| Formula | Space group | Case | Functional | Remark | Result | experiment |
|---|---|---|---|---|---|---|
| PtGe | #62 | cell parameters taken from NiGe | PET-OMat-S (machine-learned potential) | - | lowest optical-branch frequency at the BZ center (negative for an imaginary mode) 88.38 cm^-1 | - |
| InB2Sb3 | Imm2 | - | PET-MAD-S 1.6 (machine-learned potential) | without LO-TO splitting | highest Γ-point phonon frequency 543 cm^-1 | - |
| ScB3O6 | C2 | - | PBEsol | - | computed direct band gap 4.457 eV | - |
| TiMo2 | #69 | (010) in-plane biaxial strain of +1.5% | PBE | - | volume 16.2 Å³ per atom | - |
| Si3Ge | #115 | - | r2SCAN | - | volume 20.7 Å³ per atom | - |
| Co3PtSi4 | #146 | - | RPBE | doubtful: it includes the strain energy of another functional's geometry | formation enthalpy -0.46 eV atom⁻¹ | - |
| Sc2ZnPb | P4/mmm | - | PBE | - | electronic density of states near the Fermi level (within about 0.2 eV) 0.698 states/eV per atom; mean magnitude of the group velocity on the Fermi surface 3.157 10⁵ m/s | - |
| InBi | F-43m | -0.8% biaxial strain in the (110) plane | LDA | - | computed band gap 0.00 eV | - |
| LuYAl2O6 | #225 | under 8 GPa | revTPSS | - | volume 9.6 Å³ per atom | - |
| rutile GeO2 | #136 | - | RPBE | - | second-order elastic constant C33 499.6 GPa; second-order elastic constant C44 128.3 GPa; Voigt-Reuss-Hill Poisson ratio ν_VRH 0.242; polycrystalline longitudinal elastic wave velocity vl 7.815 km s⁻¹; vt (polycrystal) 4.561 km s⁻¹; θD from the mean sound velocity 699.2 K | C33 599.4 GPa (rutile structure, 298 K), C44 161.5 GPa (rutile structure, 298 K), Poisson's ratio 0.26 (tetragonal, isotropic average), longitudinal speed of sound 8.56 km/s (rutile, 293 K, Hill average of single-crystal elastic constants, ultrasonic pulse), transverse speed of sound 4.85 km/s (rutile, polycrystal), Debye temperature 870 K (tetragonal) |
| Al4SbAs3 | #215 | (001) in-plane biaxial strain of +1.5% | GFN1-xTB (tight binding) | - | lowest optical-branch frequency at the BZ center (negative for an imaginary mode) 14.91 cm^-1 | - |
| cubic perovskite PbSnO3 | - | cell parameters taken from BaSnO3 | GW (G0W0@PBE) | - | computed band gap 1.97 eV | unstrained PbSnO3 (Fd-3m): band gap 2.8 eV (powder, UV-vis diffuse reflectance) |
| Sn2VSe6 | - | two-dimensional structure, under an in-plane biaxial strain of +3% | PBEsol | - | magnetic moment 0.08 μB/atom | - |
| HfTi3O8 | Immm | - | PBEsol | - | computed direct band gap 2.172 eV | - |
| In3GaS4 | - | two-dimensional structure | r2SCAN+D3(BJ) | doubtful | electron affinity (EA) 4.60 eV | - |
| AgCu2Al | Imm2 | -2.4% uniaxial strain along [001] | PBEsol | - | electronic density of states near the Fermi level (within about 0.4 eV) 0.292 states/eV per atom; stress along the uniaxial loading direction (positive for tension) -0.890 GPa | - |
| orthorhombic perovskite NaTaO3 | #62 | -2% uniaxial strain parallel to [001] | PET-OMat-S (machine-learned potential) | - | volume 12.0 Å³ per atom | unstrained NaTaO3 (Pnma): volume 11.74 Å³/atom (diffraction) |
| TaCuAl10 | #148 | +2% uniaxial strain parallel to [0001] | LDA | - | electronic density of states near the Fermi level (within about 0.4 eV) 0.447 states/eV per atom | - |
| hexagonal diamond (C) | - | (0001) in-plane biaxial strain of -1% | PBEsol | - | out-of-plane strain ε⊥ for the (0001) orientation 0.033 % | - |
| BaSrSi4 | #119 | (001) in-plane biaxial strain of +1.5% | PBEsol | - | electronic density of states near the Fermi level (within about 0.2 eV) 0.308 states/eV per atom; E_strained − E_unstrained 3.433 meV atom⁻¹; mean in-plane stress σ∥ (positive = tensile) 1.550 GPa | - |
| Ru3Cu4Al3 | #6 | under 5 GPa | r2SCAN | - | maximum distance from Cu to its first-shell neighbors 3.034 Å; volumetric strain -2.589 % | - |
| Cs2V2O5F2 | #15 | - | PBE+U | - | max. atomic spin moment ms 0.000 μB | - |
| ZnGeN2 | #187 | cell parameters taken from ZnSiN2 | r2SCAN+D3(BJ) | - | mean magnitude of the group velocity on the Fermi surface 4.493 10⁵ m/s | - |
| TaNb3N4 | #187 | +1.5% uniaxial strain parallel to [0001] | PBEsol | - | volume 10.8 Å³ per atom | - |
| HfZr2C3 | #139 | - | PBE | - | ρ0 × λ (∥ c) 34.03 10⁻¹⁶ Ω m² | - |
| AlN | - | under biaxial strain of +1% in the (10-10) plane, other dimensions fixed | PBEsol | - | computed band gap 3.83 eV | unstrained AlN (adamantine, P63mc): band gap 6.2 eV (300 K) |
| Sr3P4 | #43 | +3% uniaxial strain parallel to [001] | PBEsol | - | E_strained − E_unstrained 4.726 meV atom⁻¹; stress along the uniaxial loading direction (positive for tension) 2.031 GPa | - |
| Pb2AlTaO6 | #123 | - | PBE | - | second-order elastic constant C13 111.6 GPa; second-order elastic constant C33 265.7 GPa; second-order elastic constant C44 105.1 GPa; Voigt-Reuss-Hill Poisson ratio ν_VRH 0.256; polycrystalline longitudinal elastic wave velocity vl 5.720 km s⁻¹; vt (polycrystal) 3.277 km s⁻¹ | - |
| NiInSn | #8 | - | PBEsol | - | formation enthalpy -0.10 eV atom⁻¹ | - |
| ZrWC | #46 | - | PBEsol | - | volume 13.0 Å³ per atom | - |
| GaZr | #187 | - | PBE | without LO-TO splitting | highest Γ-point phonon frequency 228 cm^-1 | - |
| Na2CoNiO4 | #164 | - | PBE | - | a 2.953 Å; cell parameter along the c axis 10.53 Å; ρ_calc 4.750 g cm⁻³; mean distance to the closest neighbouring atom 2.070 Å | - |